UPd4Al [F-43m] by MACE-MPA-0 (machine-learned potential) => mean atomic volume 17.7 A^3/atom
Cu$_2$CdSnS$_4$ (copper cadmium tin sulphide) [Aem2] by r2SCAN meta-GGA => E$_f$ -0.45 eV per atom
NiCu6Zn [P4/mmm] by SevenNet-0 (machine-learned potential) => mean atomic volume 11.9 A^3/atom
Rb$_2$NaNbO$_4$ [I$\bar{4}$2m] by vdW-DF2 => mean atomic volume 21.9 A^3/atom
ScP (scandium monophosphide) [P$\bar{6}$m2], +3% uniaxial strain along [11-20], other dimensions held by WC => computed VBM–CBM gap 0.00 eV [measured: unstrained ScP (Fm-3m): band gap = 1.1 eV]
rutile vanadium(IV) oxide [P4$_2$/mnm] by BEEF-vdW => E$_f$ -2.38 eV per atom [measured: formation enthalpy = -713 kJ/mol (tetragonal)]
HfTiAs [P$\bar{6}$2m] by r2SCAN meta-GGA => E$_f$ -0.96 eV per atom
Cd$_3$HgSe$_4$ [Pm$\bar{3}$m] by HSE06 hybrid DFT => mean atomic volume 23.1 A^3/atom
PuAl3 [Pm-3m] by MACE-MPA-0 (machine-learned potential) (remark: not the ground state) => speed of sound (longitudinal, polycrystalline) 4.754 km s⁻¹, transverse wave speed c$_T$ in a polycrystalline solid 2.960 km s⁻¹, Debye characteristic temperature from elastic data 360.9 K
matlockite-type bismuth(III) oxybromide, -3% biaxial strain in the (001) plane by rev-vdW-DF2 => directionally averaged hole effective mass (harmonic mean) 1.068 m_e, median ħω of optical transitions 5.374 eV, strain energy 17.61 meV/atom, mean in-plane stress (negative in compression) -4.480 GPa
Mn5FeC2 [Pmn21], at 6 GPa by DFT-LDA => computed VBM–CBM gap 0.00 eV
Sc6WO12 [R-3], +1% uniaxial strain along [1-100] by HSE06 hybrid DFT => lattice parameter c 8.720 Å, calculated density 4.942 g/cm³, mean distance to the closest neighbouring atom 1.997 Å, shortest O–neighbor distance in the first coordination shell 1.911 Å, distance from O to its farthest first-shell neighbor 2.236 Å, mean ε$_{trans}$ -0.311 % [measured: unstrained Sc6WO12 (R-3): a = 9.326, c = 8.826 Å (diffraction)]
Mg$_5$Ag$_6$In [Immm] by DFT (PBEsol) => lowest optical-branch frequency at the BZ center (negative for an imaginary mode) 37.74 cm⁻¹
Fe$_5$Ni$_7$ [Cmmm] by r2SCAN meta-GGA => speed of sound (longitudinal, polycrystalline) 5.726 km s⁻¹, transverse wave speed c$_T$ in a polycrystalline solid 2.710 km s⁻¹, Debye characteristic temperature from elastic data 407.1 K
PbLaZnNbO$_6$ [R3] by MACE-MPA-0 (machine-learned potential) (remark: without LO-TO splitting) => highest Γ-point phonon frequency 711 cm⁻¹
Ti8CdCu3 [C2/m] by HLE17 => computed VBM–CBM gap 0.00 eV
RbMoBr6 [R-3m] by MS0 => magnetization M 0.12 μB/atom
CaLaAuZn [F$\bar{4}$3m] by SCAN+rVV10 => density of states within about 0.2 eV of the Fermi energy 0.631 states/eV per atom, average v$_F$ 4.704 10⁵ m/s
In$_2$O$_2$Te [I4/mmm] by HSE12 => mean atomic volume 17.4 A^3/atom
Ti$_2$MoRuN$_4$ [P$\bar{6}$m2] by DFT (PBEsol) (remark: without LO-TO splitting) => highest Γ-point phonon frequency 621 cm⁻¹
Ga$_2$TaBiO$_8$ [Cmmm], at 6 GPa by r2SCAN meta-GGA => Voigt–Reuss–Hill shear modulus 99.12 GPa, Young's modulus (Voigt–Reuss–Hill average) 260.8 GPa, VRH Poisson's ratio 0.315, speed of sound (longitudinal, polycrystalline) 6.679 km s⁻¹, transverse wave speed c$_T$ in a polycrystalline solid 3.469 km s⁻¹
C$_{18}$H$_{10}$Cl$_2$O$_2$S$_2$ [P$\bar{1}$], at 4.5 GPa by evGW0@r2SCAN => computed VBM–CBM gap 2.66 eV [measured: C18H10Cl2O2S2 (P-1) at ambient pressure: optical gap = 2.08 eV (295 K, optical spectroscopy)]
ZrNbMn$_2$ [I4$_1$/amd], no spin by BEEF-vdW => density of states within about 0.4 eV of the Fermi energy 0.886 states/eV per atom
WPt$_3$ [Pm$\bar{3}$n] by DFT-LDA (remark: doubtful: it includes the strain energy of another functional's geometry) => E$_f$ -0.12 eV per atom
ScSeCl [Pmmn] by PET-OMAD-S+D3(BJ) (machine-learned potential) => Voigt–Reuss–Hill shear modulus 20.09 GPa, Young's modulus (Voigt–Reuss–Hill average) 51.17 GPa, VRH Poisson's ratio 0.273
K$_2$AgCl [Cmcm], +4.5% shear strain between [001] and [100] by DFT (PBEsol) => strain energy 2.361 meV/atom, shearing stress 0.509 GPa
K$_2$SrCd$_2$Te$_4$ [C2/m] by DFT-LDA (remark: doubtful) => directionally averaged hole effective mass (harmonic mean) 0.642 m_e
Co$_3$AsO$_8$ [R$\bar{3}$m], at 20 GPa by DFT (PBEsol) => 589 nm reflectivity 30.67 %, n at 589 nm 3.235, k at 589 nm 0.854, n at 193 nm 1.078, k at 193 nm 1.479
Sr$_2$MnReO$_6$ [Fm$\bar{3}$m], at 4 GPa by AM05 (remark: doubtful) => magnetization M 0.17 μB/atom [measured: Sr2MnReO6 (double perovskite, P21/c) at ambient pressure: saturation moment per atom = 0.28 μB (4.2 K, at 5 T)]
Cs$_2$PdNiH$_6$ [P$\bar{3}$m1] by HSE06 hybrid DFT => Debye characteristic temperature from elastic data 194.7 K
wurtz-kesterite CZSiS, -3% biaxial strain in the (001) plane by evGW0@PBEsol => computed VBM–CBM gap 2.79 eV [measured: unstrained Cu2ZnSiS4 (α, orthorhombic): band gap = 3.25 eV]
CaTiH$_4$ [R$\bar{3}$m] by MACE-MPA-0 (machine-learned potential) (remark: without LO-TO splitting) => highest Γ-point phonon frequency 1439 cm⁻¹